Computed values

[SCAN] Zn2AuMg (I4/mmm): computed band gap = 0.00 eV
[DFT-PBEsol] Cd3Hg3S4Te2 (P3m1): second-order elastic constant C44 = 12.08 GPa, ν_VRH = 0.371, polycrystalline longitudinal sound velocity = 3.292 km s⁻¹, v_t (polycrystal) = 1.489 km s⁻¹, θ_D from the mean sound velocity = 164.8 K
[DFT-PBEsol] AlIn4CuTe8 (P-42m): volume = 32.9 Å^3/atom
[MS2] MgAs2O6 (P-31m): electron band mass = 0.36 m₀
[WC] Cr3V (Immm): density of electronic states g(E) within roughly 0.2 eV on either side of the Fermi level = 0.535 states/eV per atom, average v_F = 5.364 10⁵ m/s
[DFT-PBEsol] MgHg4Te5 (I-4m2): volume = 34.3 Å^3/atom
[DFT-HSE06] iron monoboride (Cmcm), -1.2% biaxial strain parallel to (001): density of electronic states g(E) within roughly 0.2 eV on either side of the Fermi level = 0.293 states/eV per atom, degree of spin polarisation around E_F = -19.09 %, maximum atom-resolved spin moment = 2.764 μ_B [experiment: unstrained FeB (Pnma): ordered moment 1.1 μB (for Fe, 4 K, magnetisation)]
[MACE-MPA-0 (machine-learned potential)] Ge7Si (Cm) (remark: without LO-TO splitting): maximum zone-center phonon frequency (no LO-TO splitting) = 344 cm^-1
[SevenNet-0 (machine-learned potential)] zinc monosulfide (P6_3mc), +1% biaxial strain parallel to (0001): volume = 20.5 Å^3/atom [experiment: unstrained ZnS (16-layer polytype, P63mc): volume 19.78 Å³/atom (diffraction)]
[DFT-HSE06] Al4InN5 (R-3m), +0.8% biaxial strain parallel to (0001): computed band gap = 4.14 eV [experiment: Al0.8In0.2N (alloy, P63mc): band gap 4.24 eV (film, along c, 300 K, spectroscopic ellipsometry)]
[r2SCAN+D3(BJ)] PSeCl (P3m1): hole conductivity effective mass (directional harmonic mean) = 0.771 m₀
[DFT-r2SCAN] RuSrO4F (C2/m), constrained to the CaRuO4F lattice (remark: without LO-TO splitting): maximum zone-center phonon frequency (no LO-TO splitting) = 948 cm^-1
[DFT-r2SCAN] InPd2Y (P6_3/mmc), at 9 gigapascals: volume = 18.8 Å^3/atom
[DFT-r2SCAN] V4CrMo3 (Fmmm): crystal density = 8.136 g/cm^3, average distance from each atom to its closest neighbor = 2.584 Å, cell length a = 6.059 Å, cell length b = 8.374 Å, c = 8.747 Å, Cr-site bond length averaged over the 8 nearest neighbours = 2.622 Å
[DFT-PBEsol] InScY2N4 (Pmmm): v_t (polycrystal) = 4.388 km s⁻¹, θ_D from the mean sound velocity = 612.2 K
[DFT-r2SCAN] GaZnMg4 (I422): volume = 19.9 Å^3/atom
[PET-OMat-S (machine-learned potential)] FeYC (P4/nmm): highest phonon frequency at q = 0 for the cell used in the calculation = 571.2 cm^-1
[DFT-HSE06] Al2Co3Ge2 (Immm), +1% biaxial strain parallel to (100): density of electronic states g(E) within roughly 0.2 eV on either side of the Fermi level = 0.254 states/eV per atom, strain energy per atom = 2.198 meV/atom, avg. in-plane stress (+ = tension) = 2.986 GPa
[WC] Zn2Ag2Y (I4/mmm), -1.2% biaxial strain parallel to (110): volume = 18.4 Å^3/atom
[DFT-r2SCAN] Zn4SeTe3 (P4/mmm) (remark: without LO-TO splitting): maximum zone-center phonon frequency (no LO-TO splitting) = 154 cm^-1
[DFT-r2SCAN] PdLa2Si3 (Pmm2) (remark: without LO-TO splitting): maximum zone-center phonon frequency (no LO-TO splitting) = 397 cm^-1
[DFT-r2SCAN] AlGaP2 (P-4m2), at 6 gigapascals (remark: without LO-TO splitting): maximum zone-center phonon frequency (no LO-TO splitting) = 476 cm^-1
[DFT-HSE06] SrYInSnO6 (R3): ΔH_f = -2.43 eV/atom
[DFT-r2SCAN] Ca2PtH4 (I4/mmm): ΔH_f = -0.72 eV/atom